First-principles data

Q: What does rev-vdW-DF2 give for Mo2W2Se3Te5 in #156?
A: The lattice constant a is 3.444 Å, the lattice constant c is 27.46 Å, the volumetric mass density is 8.444 g/cm^3 and the ⟨dNN⟩ is 2.658 Å.

Q: What does HSE06@PBE give for H2CdGeO4 in #6?
A: The theoretical VBM–CBM gap is 3.0 eV.

Task: estimate the PET-OMat-S (machine-learned potential) result for AlMo4C3 in #194 (remark: without LO-TO splitting).
Answer: maximum zone-center phonon frequency (no LO-TO splitting) 638 cm-1

Q: What does DFT (LDA) give for antimony(III) sulfide in #166?
A: The atomic volume is 23 Å^3/atom.
Experimentally, Sb2S3 (Pnma) has a volume of 24.25 Å³/atom (diffraction).

Q: What does DFT (PBE) give for CuGaO2 in P4/mmm?
A: The atomic volume is 10 Å^3/atom.
In the lab, CuGaO2 (R-3m) shows a volume of 11.32 Å³/atom (diffraction).

Q: What does HSE06@PBE give for KSrCO3F in P-6m2 (+3% uniaxial strain along [0001])?
A: The theoretical minimum direct band gap is 5.897 eV.
In experiments on unstrained KSrCO3F (P-6m2), the optical gap is 6.36 eV (single crystal, UV transmission cut-off wavelength).

Task: estimate the r²SCAN+rVV10 result for CuH4CoO4 in #2 (remark: doubtful).
Answer: electron effective mass m* 2.00 m_e

Task: estimate the DFT (PBE) result for manganese monosulfide in #194.
Answer: lattice constant a 3.544 Å, lattice constant c 5.931 Å, volumetric mass density 4.478 g/cm^3, ⟨dNN⟩ 2.527 Å, min. S–1NN distance 2.527 Å and longest S–X distance (X = first-shell neighbor) 2.527 Å
As measured, MnS (alabandite, Fm-3m) has a density of 4.0546 g/cm³ (X-ray).

Q: What does DFT (PBEsol) give for VTaO2Se2 in Cmmm?
A: The theoretical VBM–CBM gap is 0.0 eV.

Task: estimate the DFT (PBE) result for VWCN in Pmm2.
Answer: atomic volume 10 Å^3/atom

Q: What does PBE+U give for MnLi2F5 in #15?
A: The maximum site-projected spin moment is 3.830 μ_B.

Task: estimate the AM05 result for bcc metallic silver.
Answer: D(E) averaged from about 0.2 eV below to about 0.2 eV above EF 0.279 states/eV per atom, Fermi-surface average of vF 13.76 10⁵ m/s and energy relative to fcc 29.84 meV/atom